Calculated properties

Crystal & Symmetry & Case & Method & Remark & Result & observed \\
\hline
MnZn12 & Im-3 & - & PBEsol & - & density of states within about 0.4 eV of the Fermi level 0.406 states/eV per atom; spin polarisation near the Fermi level -8.92 %; largest spin moment on one atom 2.301 μB & - \\
CdMg$_{3}$S$_{3}$Se & R3m, #160 & - & sX-LDA & - & calculated band gap 2.76 eV & - \\
B2 rhodium aluminide & Pm$\bar{3}$m, #221 & ε_[110] = -1%, uniaxial & vdW-DF-cx & without LO-TO splitting & highest zone-center phonon 294 cm⁻¹ & - \\
Fr$_{2}$CsK$_{3}$Br$_{6}$ & C2/m, #12 & - & r²SCAN & - & volume 43.0 Å³ per atom & - \\
stannite Cu$_{2}$HgSnS$_{4}$ & - & ε_[100] = -1.6%, uniaxial & TPSSh & - & calculated smallest direct gap 0.417 eV & unstrained Cu2HgSnS4 (I-42m): band gap 0.83 eV (powder, UV/Vis/NIR diffuse reflectance) \\
MgZrIrNi & F$\bar{4}$3m, #216 & - & HSE06 & - & bulk modulus 159 GPa & - \\
Pd2Ge & P4/nmm & - & r²SCAN & - & resistivity times mean free path, ρλ (along c) 46.42 10⁻¹⁶ Ω m²; energy relative to the P-62m structure 47.93 meV/atom & - \\
Hf2TiCN2 & I4/mmm & - & r²SCAN & - & phonon-limited resistivity at 300 K 14.7 μΩ cm & - \\